compound; space group; system; method; remark; result; experimental value
Al1 F4 H4 N1; I4/mcm, tetragonal; -; LDA; -; volume per atom 7.7 A^3/atom; Al1 F4 H4 N1 (P42/mbc): volume 8.12 Å³/atom (diffraction)
La2 O6 Pb1 Sn1; R-3, rhombohedral; -; LDA; -; compression modulus 99 GPa; -
Cd1 S1 Se1 Sn1; -; free-standing 2D crystal, +0.8% biaxial strain in its plane; LDA; -; lowest optical phonon frequency at Γ (imaginary shown as negative) 60.93 cm⁻¹; -
Bi1 Ga1 Ge2 Te5; P3m1, trigonal; P3m1 order with 30% unlike pairs; LDA; -; calculated energy band gap 0.00 eV; -
B1 Li1 S4 Si1; I-4, tetragonal; -; PBEsol; -; "mass density 2.297 g cm⁻³; mean NN distance 2.026 Å; lattice parameter a 5.476 Å; lattice parameter c 8.395 Å; average nearest-neighbor distance at the 2-coordinate S site 2.035 Å"; -
C1 Ge1 Sn2; Pmm2, orthorhombic; -; PBEsol; without LO-TO splitting; highest optical phonon frequency at Γ 611 cm⁻¹; -
As5 Ga6 P1; P3m1, trigonal; -; GFN1-xTB (tight binding); -; volume per atom 23.8 A^3/atom; -
O8 Si1 Sn3; Immm, orthorhombic; +2.25% biaxial strain in the (001) plane; PBEsol; -; "lattice parameter a 6.307 Å; b-axis lattice constant 6.705 Å; lattice parameter c 6.505 Å; mass density 6.184 g cm⁻³; mean NN distance 1.919 Å; minimum first-shell distance around O 1.849 Å"; -
Au1 In8 Pd1; C222, orthorhombic; -; MACE-MPA-0 (machine-learned potential); -; enthalpy of formation -0.17 eV per atom; -
Co1 Cu1 Ni2; P4mm, tetragonal; -1% biaxial strain in the (001) plane; MACE-MPA-0 (machine-learned potential); -; volume per atom 11.1 A^3/atom; -
Li1 Mg2 Zn1; Fm-3m, cubic; on the lattice of LiMg2Hg; vdW-DF-C09; -; compression modulus 37 GPa; -
wurtzite ZnTe; P63mc, hexagonal; -; LDA; -; "elastic modulus C33 99.95 GPa; elastic modulus C44 17.98 GPa"; -
Pd2GeSi; Pmn21; -; PBEsol; -; volume per atom 15.2 A^3/atom; -
As2 Ba3 Ca1 O1; P4/mmm, tetragonal; on the lattice of Ba3CaP2O; PBE; -; "mean NN distance 2.716 Å; mean radius of the first coordination shell around the arsenic site 2.707 Å"; -
RbCuTiN2; P-4m2; -; vdW-DF-cx; -; enthalpy of formation -0.85 eV per atom; -
Bi1 Li1 Mg1; P4/nmm, tetragonal; -; PBEsol; -; "elastic modulus C33 57.75 GPa; elastic modulus C44 24.44 GPa"; -
CsCl-type KI; -; -; PBE; -; static εr 11.3; KI (Fm-3m): static permittivity 5.1
Hf1 O8 Si2 Ti1; I-4m2, tetragonal; -1.2% biaxial strain in the (001) plane; PBE; -; volume per atom 10.3 A^3/atom; -
rock-salt ZrN; -; +2% biaxial strain in the (001) plane, other dimensions held; PET-MAD-S 1.6 (machine-learned potential); -; "E_strain 15.79 meV/atom; mean in-plane stress (negative in compression) 9.943 GPa"; -
Ge1 Hf1 O4; Pnc2, orthorhombic; -; LAK; -; directional harmonic mean hole mass ⟨1/mh*⟩⁻¹ 1.701 m0; -
B6 Ba1; Pm-3m, cubic; +1.5% biaxial strain in the (111) plane; AM05; -; lowest optical phonon frequency at Γ (imaginary shown as negative) 165.7 cm⁻¹; -
Cd1 S3 Se1 Zn3; Pm, monoclinic; +1.5% biaxial strain in the (001) plane; PBEsol; -; calculated minimum direct energy gap 1.436 eV; -
Ca2 O3 Zn1; Immm, orthorhombic; -; PBE; -; calculated energy band gap 2.63 eV; -
Co1 In1 Mn1 Nb1; F-43m, cubic; on the lattice of NbMnCoAl; PBE; -; "DOS at the Fermi level 0.152 states/eV per atom; mean magnitude of the group velocity on the Fermi surface 1.788 10⁵ m/s"; -